First-principles data

Crystal & Symmetry & Case & Theory & Remark & Result & experiment \\
\hline
orthorhombic Sc$_4$CuAg$_5$ & Cmmm & - & PBEsol & - & mean density of states in a window of roughly ±0.4 eV centred on E$_F$ 0.689 states/eV per atom; Voigt–Reuss–Hill shear modulus 28.36 GPa; VRH Young's modulus 77.67 GPa; maximum zone-centre phonon frequency ω$_{max}$ of the modelled cell 234.0 cm⁻¹; ΔH$_{mix}$ relative to Sc$_2$Ag$_3$ (I4/mmm) and Sc$_2$Cu$_3$ (I4/mmm) 14.99 meV per atom; Poisson's ratio from the Hill-averaged bulk and shear moduli 0.369 & - \\
tetragonal AlSb & P4$_2$/mnm & (100) facet, 15.0 Å thick & HSE06 & doubtful: it includes the strain energy of another functional's geometry & surface energy γ 0.48 J/m² & - \\
hexagonal Ca$_2$RuGa$_3$ & P6$_3$/mmc & (10-10) facet, 9.5 Å thick & r²SCAN & - & calculated bandgap 0.00 eV & - \\
tetragonal Rb$_2$NaNbOF$_5$ & I4mm & neutral F vacancy defect ($\mathrm{Vac_{F}}$) (4-fold site), 30 atoms/cell & r²SCAN & doubtful: the average over energy may be far from the value at the Fermi level itself, and can even change the other way & mean density of states in a window of roughly ±0.4 eV centred on E$_F$ 0.302 states/eV per atom & - \\
Ti3Ga2N & P4132 & P substituting for N, 1 in 4 & BEEF-vdW & - & mean density of states in a window of roughly ±0.4 eV centred on E$_F$ 0.705 states/eV per atom & - \\
La4Te3S & R-3m & - & r²SCAN & - & mean atomic volume 31.9 Å³/atom & - \\
rhombohedral CoPd & R-3m & - & LDA & - & mean density of states in a window of roughly ±0.2 eV centred on E$_F$ 1.044 states/eV per atom; mean carrier speed at the Fermi energy 3.319 10⁵ m/s; spin polarisation in the vicinity of the Fermi level -56.43 %; max. atomic spin moment m$_s$ 1.779 μ_B & Co0.5Pd0.5 (alloy, Fm-3m): ordered moment = 1.97 μB (for Co, magnetic diffuse neutron scattering) \\
triclinic TiMo$_3$Se$_7$Te & P1 & S incorporated on the Se sublattice ($\mathrm{S_{Se}}$) (site 3 of 7), 1 in every 14 substituted & r²SCAN+D3(BJ) & - & energy of substitution -0.39 eV & - \\
Ti$_6$GaN & - & (11-20) thin film, about 12 Å thick, orientation given in the ordered crystal's axes, with hafnium in place of the outermost titanium & mBEEF & - & mean density of states in a window of roughly ±0.2 eV centred on E$_F$ 1.057 states/eV per atom & - \\
LuFe4Al8 & I4/mmm & neutral Al vacancy (14-fold site), 26-atom cell & HSE06 & doubtful & cell spin magnetic moment 18.92 μ_B & - \\
hexagonal Zr$_2$NiZn$_3$ & P6$_3$/mmc & - & r²SCAN & - & formation enthalpy -0.35 eV atom⁻¹ & - \\
orthorhombic LiCaBi & Pnma & (001) facet, 12.6 Å thick & PBEsol & - & mean nearest-neighbor separation 2.923 Å; z$_{max}$ − z$_{min}$ of the slab's atomic positions 11.17 Å; minimum nearest-neighbour distance 2.765 Å & - \\
Rb2SnBr2Cl4 & I4/mmm & - & PBEsol & - & maximum zone-centre phonon frequency ω$_{max}$ of the modelled cell 292.2 cm⁻¹; ΔH$_{mix}$ relative to Rb$_2$SnBr$_6$ (Fm-3m) and Rb$_2$SnCl$_6$ (Fm-3m) 3.785 meV per atom & - \\
orthorhombic GaAl$_3$BAs$_5$ & Imm2 & (100) facet, 7.7 Å thick & r²SCAN & - & electron affinity χ 4.42 eV & - \\
monoclinic MgMn$_4$O$_8$ & C2 & - & PBEsol+DMFT & - & maximum PM-phase persistent d-shell moment 3.858 μ_B; max. instantaneous d moment 3.944 μ_B & - \\
HfZr3Se6Te2 & P3m1 & neutral Se vacancy (site 2 of 6), 36-atom cell & HSE06+D3(BJ) & - & mean density of states in a window of roughly ±0.4 eV centred on E$_F$ 0.284 states/eV per atom & - \\
tetragonal TaSiP & P4/nmm & (100) facet, 8.5 Å thick & HSE06 & - & calculated bandgap 0.00 eV & - \\
rhombohedral Co$_3$Cu$_2$ & R-3m & (10-11) facet, 6.4 Å thick & PBEsol & - & net magnetic moment μ 1.01 μ_B/atom & - \\
orthorhombic Mg$_2$Cd$_3$S$_4$Se & Imm2 & Te incorporated on the S sublattice ($\mathrm{Te_{S}}$) (site 2 of 4), 1 in every 20 substituted & rev-vdW-DF2 & doubtful: it includes the strain energy of another functional's geometry & energy of substitution 0.86 eV & - \\
tetragonal Zr$_2$TiSn & P4/mmm & neutral Ti vacancy defect ($\mathrm{Vac_{Ti}}$), 32 atoms/cell & rMS-RPBEl & - & mean density of states in a window of roughly ±0.4 eV centred on E$_F$ 1.228 states/eV per atom & - \\
monoclinic Y$_3$Te$_2$S$_2$ & C2/m & (001) facet, 7.2 Å thick & PBEsol & - & electron work function 4.26 eV & - \\
Li2MgTiO4 & I-4m2 & neutral Li interstitial, 40-atom cell & LDA & doubtful & cell spin magnetic moment 0.029 μ_B; max. atomic spin moment m$_s$ 0.006 μ_B & - \\
Ge7S2Se4Te & R3m & Sb substituting for Te, 1 in 4 & SCAN+rVV10 & doubtful: it includes the strain energy of another functional's geometry & energy of substitution 0.61 eV & - \\
LiSc2RuO6 & P21/c & - & r²SCAN & not the ground state & max. atomic spin moment m$_s$ 1.753 μ_B & - \\